Simulation summary

compound	space group	case	theory	result	expt.
Mg5NbRh6	P-3m1, trigonal	(11-22) surface plane	r2SCAN	electron work function 3.93 eV	-
LaGaOS2	Pbcm, orthorhombic	-	DD-r2SCANH with spin-orbit coupling	DD-r2SCANH minimum direct gap minus fundamental gap 0.03 eV	-
AgRhO2	P6_3/mmc, hexagonal	-	r2SCAN+U+rVV10	bulk modulus B0 170 GPa	-
Sc4PdTe	Pnma, orthorhombic	-	r2SCAN	atomic volume 21.9 Å3/atom	-
BiCu3Ni4O12	Im-3, cubic	-	r2SCAN	net spin moment 0.20 μB/atom	-
LaSeS5	P1	-	r2SCAN+rVV10	ΔEf -0.72 eV atom⁻¹	-
SrMg24Zn7S32	P-43m, cubic	-	r2SCANh	calculated electronic band gap 4.19 eV	-
BaAlGeH	P3m1, trigonal	-	r2SCAN	atomic volume 21.5 Å3/atom	volume = 21.32 Å³/atom (300 K, diffraction)
Zr6ZnGa	P4/mmm, tetragonal	-	r2SCAN	atomic volume 20.5 Å3/atom	-
rocksalt TaC	Fm-3m, cubic	-	r2SCAN	mass density 14.43 g/cc; energy above the lowest-energy combination of other phases -30 meV/atom; cohesive energy per atom 8.44 eV atom⁻¹; total DOS at the Fermi energy 0.30 per eV per atom	density = 14.5 g/cm³ (cubic, 293 K), cohesive energy = 1635 kJ/mol (B1)
K2MgHfO4	P2/m, monoclinic	-	r2SCAN	atomic volume 13.5 Å3/atom	-
Ag3Sb	Pmmn, orthorhombic	(100) surface plane, sites: 1	RPA, on RPBE's structures	hydrogen adsorption energy in the random phase approximation 0.34 eV	-